With r2SCAN+rVV10, we obtain for MnPS3 (space group P-31m) (at 600 K) a κ$_{lat}$ of 2.3 W/m-K, a lattice thermal conductivity κ$_{l}$ in the absence of isotopic disorder of 2.3 W/m-K, a phonon thermal conductivity for a grain size of 100 nm of 1.8 W/m-K, a lattice thermal diffusivity of 1.2 mm²/s, a volumetric specific heat at constant volume of 1.94 MJ/(m³ K) and a heat-capacity-weighted anharmonic linewidth (% of frequency) of 4.4.
With r2SCAN+U, we obtain for Ba2FeO3F (space group P4/nmm) (at 600 K) a κ$_{L}$,a of 2.6 W/m-K, a κ$_{L}$ along b of 2.6 W/m-K and a c-axis phonon thermal conductivity k$_{ph}$ of 1.2 W/m-K.
With r²SCAN, we obtain for Ge(PO4)F (space group Pnma) (at 300 K) a κ$_{L}$,a of 9.1 W/m-K, a κ$_{L}$ along b of 12 W/m-K and a c-axis phonon thermal conductivity k$_{ph}$ of 5.6 W/m-K.
With r²SCAN, we obtain for Cu$_{3}$Nb$_{2}$O$_{8}$ (space group #2) (at a temperature of 300 K) a κ$_{L}$,a of 8.7 W/m-K, a κ$_{L}$ along b of 8.5 W/m-K and a c-axis phonon thermal conductivity k$_{ph}$ of 5.8 W/m-K. In experiments on Cu3Nb2O8 (P-1), the thermal conductivity is 6.1 W/(m K) (polycrystal, 95% dense, 295 K, xenon flash).
Calculations on ZnFeRhO4 (space group Imma) (at 300 K) with r2SCAN+U yield a κ$_{L}$,a of 24 W/m-K, a κ$_{L}$ along b of 29 W/m-K and a c-axis phonon thermal conductivity k$_{ph}$ of 22 W/m-K.
Calculations on Ca$_{3}$S$_{8}$Sr$_{3}$Ti (space group #166) (at a temperature of 600 K) with r2SCAN+rVV10 yield a κ$_{lat}$ of 2.0 W/m-K, a lattice thermal conductivity κ$_{l}$ in the absence of isotopic disorder of 2.0 W/m-K, a phonon thermal conductivity for a grain size of 100 nm of 1.5 W/m-K, a lattice thermal diffusivity of 1.3 mm²/s, a volumetric specific heat at constant volume of 1.60 MJ/(m³ K) and a heat-capacity-weighted anharmonic linewidth (% of frequency) of 3.8.
With r²SCAN, we obtain for Ca$_{2}$MgN$_{2}$ (space group #14) (at a temperature of 300 K) a κ$_{lat}$ of 6.9 W/m-K, a lattice thermal conductivity κ$_{l}$ in the absence of isotopic disorder of 7.0 W/m-K, a phonon thermal conductivity for a grain size of 100 nm of 4.4 W/m-K, a lattice thermal diffusivity of 3.2 mm²/s, a volumetric specific heat at constant volume of 2.17 MJ/(m³ K) and a heat-capacity-weighted anharmonic linewidth (% of frequency) of 2.5.
Calculations on huntite-type Al$_{3}$B$_{4}$O$_{12}$Tm (at a temperature of 600 K) with r²SCAN yield a κ$_{lat}$ of 5.0 W/m-K, a lattice thermal conductivity κ$_{l}$ in the absence of isotopic disorder of 5.0 W/m-K, a phonon thermal conductivity for a grain size of 100 nm of 4.5 W/m-K, a lattice thermal diffusivity of 1.3 mm²/s, a volumetric specific heat at constant volume of 3.85 MJ/(m³ K) and a heat-capacity-weighted anharmonic linewidth (% of frequency) of 2.5.
Calculations on BeSe$_{2}$Zn (space group #31) (at a temperature of 300 K) with r²SCAN yield a κ$_{lat}$ of 18 W/m-K, a lattice thermal conductivity κ$_{l}$ in the absence of isotopic disorder of 19 W/m-K, a phonon thermal conductivity for a grain size of 100 nm of 7.4 W/m-K, a lattice thermal diffusivity of 9.6 mm²/s, a volumetric specific heat at constant volume of 1.84 MJ/(m³ K) and a heat-capacity-weighted anharmonic linewidth (% of frequency) of 0.66.
Calculations on O$_{2}$Sm$_{2}$Te (space group #139) (at a temperature of 600 K) with r²SCAN yield a κ$_{L}$,a of 3.8 W/m-K, a κ$_{L}$ along b of 3.8 W/m-K and a c-axis phonon thermal conductivity k$_{ph}$ of 1.2 W/m-K.
With r²SCAN, we obtain for Cu$_{2}$NaO$_{2}$ (space group #62) (at a temperature of 300 K) a κ$_{L}$,a of 7.1 W/m-K, a κ$_{L}$ along b of 16 W/m-K and a c-axis phonon thermal conductivity k$_{ph}$ of 2.9 W/m-K.
With r2SCAN+rVV10, we obtain for FeSe$_{2}$Tl (space group #12) (at a temperature of 300 K) a κ$_{L}$,a of 0.30 W/m-K, a κ$_{L}$ along b of 1.4 W/m-K and a c-axis phonon thermal conductivity k$_{ph}$ of 0.28 W/m-K.
Calculations on BaSrMgSi2O7 (space group P21) (at 300 K) with r²SCAN yield a κ$_{lat}$ of 2.7 W/m-K, a lattice thermal conductivity κ$_{l}$ in the absence of isotopic disorder of 2.7 W/m-K, a phonon thermal conductivity for a grain size of 100 nm of 2.0 W/m-K, a lattice thermal diffusivity of 1.3 mm²/s, a volumetric specific heat at constant volume of 2.02 MJ/(m³ K) and a heat-capacity-weighted anharmonic linewidth (% of frequency) of 2.5.
With r2SCAN+rVV10, we obtain for Ba2P7Cl (space group P21/m) (at 300 K) a κ$_{lat}$ of 0.51 W/m-K, a lattice thermal conductivity κ$_{l}$ in the absence of isotopic disorder of 0.51 W/m-K, a phonon thermal conductivity for a grain size of 100 nm of 0.44 W/m-K, a lattice thermal diffusivity of 0.35 mm²/s, a volumetric specific heat at constant volume of 1.45 MJ/(m³ K) and a heat-capacity-weighted anharmonic linewidth (% of frequency) of 6.3.
With r²SCAN, we obtain for BGaO$_{4}$Sn (space group #62) (at a temperature of 300 K) a κ$_{L}$,a of 4.3 W/m-K, a κ$_{L}$ along b of 7.8 W/m-K and a c-axis phonon thermal conductivity k$_{ph}$ of 4.2 W/m-K.
Calculations on MnFeGe (space group P-3m1) (at 600 K) with r²SCAN (remark: metallic, and in good metals electrons carry most of the heat; the lattice part leaves out scattering by electrons, so may be too high) yield a κ$_{lat}$ of 1.9 W/m-K, a lattice thermal conductivity κ$_{l}$ in the absence of isotopic disorder of 1.9 W/m-K, a phonon thermal conductivity for a grain size of 100 nm of 1.8 W/m-K, a lattice thermal diffusivity of 0.62 mm²/s, a volumetric specific heat at constant volume of 3.10 MJ/(m³ K) and a heat-capacity-weighted anharmonic linewidth (% of frequency) of 7.6.
With r2SCAN+rVV10, we obtain for BeCdTe$_{2}$ (space group #33) (at a temperature of 600 K) a κ$_{L}$,a of 2.4 W/m-K, a κ$_{L}$ along b of 2.7 W/m-K and a c-axis phonon thermal conductivity k$_{ph}$ of 2.7 W/m-K.
Calculations on GePtS$_{2}$Se (space group #12) (at a temperature of 300 K) with r2SCAN+rVV10 yield a κ$_{L}$,a of 2.0 W/m-K, a κ$_{L}$ along b of 46 W/m-K and a c-axis phonon thermal conductivity k$_{ph}$ of 1.6 W/m-K.
With r²SCAN, we obtain for P$_{3}$RbZn$_{4}$ (space group #123) (at a temperature of 300 K) a κ$_{L}$,a of 2.6 W/m-K, a κ$_{L}$ along b of 2.6 W/m-K and a c-axis phonon thermal conductivity k$_{ph}$ of 0.92 W/m-K.
Calculations on Ac$_{4}$F$_{2}$O$_{2}$S$_{3}$ (space group #164) (at a temperature of 300 K) with r²SCAN yield a κ$_{L}$,a of 5.2 W/m-K, a κ$_{L}$ along b of 5.2 W/m-K and a c-axis phonon thermal conductivity k$_{ph}$ of 2.7 W/m-K.
With r²SCAN, we obtain for hexagonal perovskite Ba$_{5}$Nb$_{4}$O$_{15}$ (at a temperature of 300 K) a κ$_{lat}$ of 2.6 W/m-K, a lattice thermal conductivity κ$_{l}$ in the absence of isotopic disorder of 2.6 W/m-K, a phonon thermal conductivity for a grain size of 100 nm of 2.1 W/m-K, a lattice thermal diffusivity of 1.1 mm²/s, a volumetric specific heat at constant volume of 2.33 MJ/(m³ K) and a heat-capacity-weighted anharmonic linewidth (% of frequency) of 2.8.
With r²SCAN, we obtain for AlS$_{7}$VY$_{3}$ (space group #173) (at a temperature of 300 K) a κ$_{L}$,a of 1.7 W/m-K, a κ$_{L}$ along b of 1.7 W/m-K and a c-axis phonon thermal conductivity k$_{ph}$ of 3.1 W/m-K.
With r2SCAN+U, we obtain for FeO$_{4}$P (space group #63) (at a temperature of 600 K) a κ$_{L}$,a of 5.2 W/m-K, a κ$_{L}$ along b of 4.3 W/m-K and a c-axis phonon thermal conductivity k$_{ph}$ of 3.6 W/m-K.
With r²SCAN, we obtain for AgInO$_{4}$Pd (space group #74) (at a temperature of 600 K) a κ$_{L}$,a of 2.8 W/m-K, a κ$_{L}$ along b of 2.0 W/m-K and a c-axis phonon thermal conductivity k$_{ph}$ of 1.5 W/m-K.